First-principles data

A 2D sheet of InSbSe2Te was studied in PET-OMat-S+D3(BJ) (machine-learned potential), where its heat of formation equals -0.28 eV per atom. Within DFT-r2SCAN, Pd4SiGe3 (Pm) is found to have an average volume per atom of 15.8 A^3/atom. Within DFT-r2SCAN, Ga3AlP2SbAs (Cm) (1 + 1 superlattice) is found to have a heat of formation of -0.42 eV per atom. Within DFT-PBEsol, alpha-Zr (P63/mmc) is found to have an out-of-plane (c-axis) ρλ product of 9.477 10⁻¹⁶ Ω m². Within DFT (LDA), a 2D sheet of MoS2 is found to have an ionization energy of 6.04 eV. Experiment gives AgAlSe2 (I-42d) a volume of 23.83 Å³/atom (diffraction). chalcopyrite AgAlSe2 (I-42d, tetragonal) was studied in DFT-PBEsol, where its average volume per atom equals 24.1 A^3/atom. Within GLLB-SC, TiSnSe2S2 (P3m1, trigonal) (superlattice, 2/2 stacking) is found to have a calculated VBM–CBM gap of 0.55 eV. Within PBE0@PBE, CsCaBr3 (P6_3/mmc, hexagonal) is found to have a calculated VBM–CBM gap of 6.22 eV. Within DFT-PBE, K2ClI (R-3m) is found to have a heat of formation of -1.79 eV per atom. A 2D sheet of WSSe (2L, parallel, top-layer S over bottom-layer W) was studied in DFT (LDA) (remark: doubtful), where its ionization energy equals 4.63 eV. CrFeN2 (P3m1, trigonal) was studied in DFT (LDA), where its DOS within ~0.4 eV of E_F equals 0.839 states/eV per atom, its spin polarisation near the Fermi level equals 3.41 % and its max. atomic spin moment m_s equals 1.175 μ_B. Within revPBE, CdMgZn2Se4 (P3m1, trigonal) is found to have a harmonic mean of the directional hole effective masses of 0.353 m_e.